When In₂AlAsBi₂ (P3m1) (at 2 GPa) is calculated with PBEsol, the volume is 31 Å³ per atom.

When ZrO₂ (Pbcn) is calculated with LDA+U (remark: doubtful: it relaxed to a cell whose proportions differ from the given one's by over 8%), the volume is 11 Å³ per atom. When ZrO2 (P21/c) is measured, the volume is 11.74 Å³/atom (diffraction).

We ran PET-OMAD-S (machine-learned potential) on ordered In₀.₅Al₀.₅P₀.₂₅As₀.₇₅ (R3m) and found that its volume is 25 Å³ per atom.

We ran PBEsol on MnP-type NiSi (Pnma) and found that its volume is 12 Å³ per atom. In the lab, it shows a volume of 12.15 Å³/atom (diffraction).

We ran SevenNet-l3i5 (machine-learned potential) on Cd3B2Sn3C2 (P-6m2) (+0.8% biaxial strain in the (0001) plane) and found that its volume is 18 Å³ per atom.

When KLaO₂ (R3̄m) is calculated with PBEsol, the volume is 18 Å³ per atom. As measured, KLaO2 (R-3m) has a volume of 18.49 Å³/atom (diffraction).

When Ge5Sn7 (Pmm2) is calculated with GFN1-xTB (tight binding), the volume is 29 Å³ per atom.

When ordered In₀.₅Ga₀.₅AlO₃ (R3) (under biaxial strain of -1% in the (101̄0) plane) is calculated with PBE, the volume is 10 Å³ per atom.

When GaSb (under biaxial strain of +4.5% in the (001) plane) is calculated with PBEsol, the volume is 30 Å³ per atom.

We ran PBE on ZrCoGa₄ (Cmcm) and found that its volume is 16 Å³ per atom.

We ran PBEsol on FeRu (P4/nmm) and found that its volume is 12 Å³ per atom.

We ran PBE on Lu₂Ge₂O₅ (P3̄m1) (at 2 GPa) and found that its volume is 14 Å³ per atom.

We ran PBE on InGa₂PSb₂ (Imm2) (+2.4% uniaxial strain parallel to [100]) and found that its volume is 29 Å³ per atom.

When H2NiO2 (P-3m1) (-0.75% biaxial strain in the (0001) plane) is calculated with r2SCAN+rVV10, the volume is 7 Å³ per atom. In experiments on unstrained H2NiO2 (P-3m1), the volume is 7.80 Å³/atom (293 K, diffraction).

We ran PBEsol on ordered AlP₀.₄As₀.₄Sb₀.₂ (I4̄m2) and found that its volume is 23 Å³ per atom.

We ran MACE-MPA-0 (machine-learned potential) on SrMnO3 (Pm-3m) (at 4.5 GPa) and found that its volume is 11 Å³ per atom. Measurements on SrMnO3 (P63/mmc) at ambient pressure find a volume of 11.64 Å³/atom (diffraction).

When ordered Mg₀.₇₅Cd₀.₂₅O (Pm3̄m) (at 3 GPa) is calculated with LDA, the volume is 10 Å³ per atom.

When TiReS3Te (P3m1) is calculated with PBE+D3(BJ), the volume is 20 Å³ per atom.

We ran PET-OMat-S+D3(BJ) (machine-learned potential) on InGa₂Sb₃ (P3m1) and found that its volume is 31 Å³ per atom.

We ran PBE on VCoAg (Imm2) (under biaxial strain of +1.5% in the (001) plane) (remark: doubtful) and found that its volume is 14 Å³ per atom.

We ran TPSS on rutile MgF2 (P42/mnm) (started as Pnnm) and found that its volume is 11 Å³ per atom. As measured, MgF2 (P42/mnm) has a volume of 10.73 Å³/atom (diffraction).

We ran GFN1-xTB (tight binding) on ordered In₀.₅Ga₀.₅N (P4/mmm) (at 10 GPa) and found that its volume is 12 Å³ per atom.

When hexagonal WC (P6̄m2) is calculated with PBEsol, the volume is 10 Å³ per atom. Experimentally, WC (P-6m2) has a volume of 10.38 Å³/atom (300 K, diffraction).

We ran PBE on HfTiO4 (I-4m2) and found that its volume is 13 Å³ per atom.

When CdTe is calculated with LAK, the volume is 37 Å³ per atom. Experimentally, it has a volume of 34.01 Å³/atom (diffraction).

When ScCu₃Se₃ (R3̄) (under biaxial strain of +1.5% in the (0001) plane) is calculated with r2SCAN, the volume is 19 Å³ per atom.

We ran PBEsol on ordered PbS₀.₅Se₀.₅ (Pmm2) and found that its volume is 27 Å³ per atom.

We ran TPSS on cubic RbGeBr₃ (Pm3̄m) and found that its volume is 34 Å³ per atom. When RbGeBr3 (Pna21) is measured, the volume is 34.80 Å³/atom (diffraction).

When BaSrHf2O6 (Fm-3m) (-1.2% biaxial strain in the (001) plane) is calculated with PBE, the volume is 14 Å³ per atom.

When TiVGe2 (Pmmm) (at 4.5 GPa) is calculated with PBE, the volume is 15 Å³ per atom.

When rutile NbO₂ is calculated with SevenNet-l3i5 (machine-learned potential), the volume is 12 Å³ per atom. Experiment gives NbO2 (I41/a) a volume of 11.68 Å³/atom (diffraction).

We ran PET-MAD-S 1.6 (machine-learned potential) on Sc₂TaVO₈ (I4̄) (under biaxial strain of -1.5% in the (001) plane) and found that its volume is 11 Å³ per atom.